Computed values

hexagonal MnTa₃S₆ (P6₃22); r2SCAN+rVV10; maximum magnetic moment on an individual atom: 4.09 μ_B; μ_0M_s: 0.28 T; magnitude of the spin polarization at the Fermi level: 48 %; ferromagnetic stabilization energy relative to the lowest competing magnetic order: 20 meV per magnetic atom
HfCoP (Pnma); PBE; atomic volume: 13.7 Å^3/atom
orthorhombic PbICl (Pnma); DD-RSH-CAM with spin-orbit coupling; theoretical E_gap: 3.19 eV
monoclinic TeSe₅ (C2); HSE06; theoretical E_g^dir: 1.03 eV
rhombohedral KLi₂Sb (R-3m); r2SCAN; theoretical E_gap: 1.08 eV
tetragonal ScRh₄Al₈ (I4/mmm); PBE; theoretical density: 5.53 g/cm3; energy relative to competing phases: 50 meV atom⁻¹; crystal binding energy relative to isolated atoms: 4.97 eV per atom; D(E_F): 0.45 per eV per atom
orthorhombic LiNb₃O₆ (Immm); r2SCAN; theoretical density: 5.43 g/cm3; energy relative to competing phases: 19 meV atom⁻¹; crystal binding energy relative to isolated atoms: 6.49 eV per atom; D(E_F): 0.07 per eV per atom
monoclinic TaSI₃ (P2/c); r2SCAN+rVV10; magnetic moment: 0.00 Bohr magnetons per atom
tetragonal ZnAl₂S₄ (I-4); r2SCANh; ΔE_f: -1.24 eV per atom
orthorhombic CsK₂LiSn₄ (Cmcm); r2SCAN; magnetic moment: 0.00 Bohr magnetons per atom
trigonal FeAu₃Cl₆ (P312); r2SCAN+U+rVV10; ΔE_f: -0.55 eV per atom
AgCrF5 (C2/c); r2SCAN+U; ΔE_f: -2.28 eV per atom
rock-salt NiO; r2SCANh; ΔE_f: -1.48 eV per atom; vs observed: formation enthalpy = -244.35 kJ/mol (298 K)
orthorhombic RaThCl₆ (Fdd2); PBE; ΔE_f: -2.33 eV per atom
trigonal Be₃B (P-3m1); PBE; theoretical E_gap: 0.00 eV
VO (Cmcm), transition: Néel; r2SCAN+U fit to orders, Monte Carlo; Néel temperature T_N from a fit to the energies of magnetic orderings: 822 K
CrF2 (I4/mcm), transition: Néel; r2SCAN+U fit to orders, Monte Carlo; Néel temperature T_N from a fit to the energies of magnetic orderings: 309 K; vs observed: CrF2 (distorted rutile, P21/c): Néel temperature = 53 K (neutron diffraction)
NiFeO(AsO4) (P-1); HSE06; maximum magnetic moment on an individual atom: 4.00 μ_B; μ_0M_s: 0.00 T; ferromagnetic stabilization energy relative to the lowest competing magnetic order: -49 meV per magnetic atom
FeO (C2/m); r2SCAN+U; atomic volume: 10.4 Å^3/atom; vs observed: FeO (R-3m): volume = 10.04 Å³/atom (12 K, diffraction)
K2NaIF2 (P4/mmm); r2SCAN; mean LO-phonon energy E_LO: 26 meV
MnNi2As (Fm-3m); r2SCAN; theoretical density: 8.36 g/cm3; energy relative to competing phases: 150 meV atom⁻¹; crystal binding energy relative to isolated atoms: 4.03 eV per atom; D(E_F): 0.48 per eV per atom
orthorhombic CaThF₆ (Pmma); r2SCAN; magnetic moment: 0.00 Bohr magnetons per atom
tetragonal Ba₂Sb (I4/mmm); PBE; theoretical density: 4.41 g/cm3; energy relative to competing phases: 162 meV atom⁻¹; crystal binding energy relative to isolated atoms: 2.90 eV per atom; D(E_F): 0.60 per eV per atom; vs observed: Ba2Sb (La2Sb type, I4/mmm): density = 5.23 g/cm³ (X-ray diffraction)
hexagonal LaCo₃Ni₂ (P6/mmm), j: 1.1, double counting: fixed, kelvin: 600; PBEsol+DMFT at 600 K with J = 1.1 eV and a fixed double counting; spectral weight on magnetic ions normalised to the total at the poorer edge of the DMFT energy gap, assigned 0 if there is no gap or a broad band sets it: 0.0 %